First-principles data

Formula	Symmetry	System	Theory	Remark	Result	observed
HfMn₂P₂	-	slab cut parallel to the (100) plane, approximately 8 Å thick, indexed in the ordered unit cell, with Fe on the outermost Mn sites	GGA-PBEsol	-	net magnetization 0.08 μ_B/atom	-
Al₈CoRh₇	Fd3̄m, #227	dopants far apart	HISS	-	DOS near EF (about ±0.4 eV) 0.180 states/eV per atom	-
M'-type O₄TaY	-	Fe_Ta, 1 out of 4	LDA+U	-	calculated widest band gap in the vicinity of the Fermi level 1.127 eV; calculated electronic gap between occupied and empty levels 1.127 eV	undoped O4TaY (P2/c): band gap = 5.1 eV (powder, absorption edge and luminescence excitation)
AlNi₄Pd₃	Fmmm, #69	-	GAM	-	electron spin polarization in an energy window around EF -58.29 %; largest local magnetic moment (spin contribution) 0.541 Bohr magnetons	-
Mo₃TaW	I4mm, #107	-	r2SCAN meta-GGA	-	DOS near EF (about ±0.4 eV) 0.403 states/eV per atom	-
HgPb₂S₅Sn₂	Cm, #8	-	r2SCAN meta-GGA	-	formation energy -0.49 eV per atom	-
Sn₃Zr₅	P6₃/mcm, #193	-	HISS	-	DOS near EF (about ±0.4 eV) 0.425 states/eV per atom	-
Hf₇N₆Zr	Pm, #6	Oᵢ⁰, 28-atom supercell	r2SCAN meta-GGA	-	DOS near EF (about ±0.4 eV) 0.311 states/eV per atom	-
HgTe₂Zn	Pmn2₁, #31	-	PET-OMat-S (machine-learned potential)	-	mean atomic volume 33.0 A^3/atom	-
NbS₇TeW₃	P3m1, #156	N_S (site 4 of 7), 1 out of 21	r2SCAN+D3(BJ)-ATM+SOC	doubtful: it includes the strain energy of another functional's geometry	ΔE_sub 1.82 eV	-
kyanite (Al2SiO5)	P-1	Pt substituting for Al (site 4 of 4), 1 in 8	HSE06 hybrid DFT	-	lattice parameter a 5.692 angstrom; length of lattice vector b 7.245 angstrom; cell parameter along the c axis 7.923 angstrom; doped-site bond distance d_avg, averaged over the 6 nearest neighbours 2.080 angstrom; relative change in volume per atom 4.094 %	-
C₂SiZr₄	P2₁/m, #11	V_Zr⁰ (4-fold site), pure-element reservoirs, 28-atom supercell	r2SCAN+D3(BJ)-ATM	-	formation enthalpy 6.21 eV	-
GaIn₂N₈Sc₅	Cm, #8	-	r2SCAN meta-GGA	-	calculated widest band gap in the vicinity of the Fermi level 1.632 eV; calculated electronic gap between occupied and empty levels 1.632 eV	-
Ba6Mg2In	Fmmm	(010) surface, 14.9 Å film	HSE06 hybrid DFT	-	DOS near EF (about ±0.2 eV) 0.782 states/eV per atom	-
CrLa₂O₆Zn(112̄0) surface	R3̄, #148	11.1 Å slab	HSE06 hybrid DFT	-	IP 6.37 eV	-
GeMnNi(0 0 1) surface	Pnma, #62	14.0 Å slab	GGA-PBEsol	-	DOS near EF (about ±0.2 eV) 0.513 states/eV per atom; electron spin polarization in an energy window around EF -17.46 %; largest local magnetic moment (spin contribution) 3.462 Bohr magnetons	-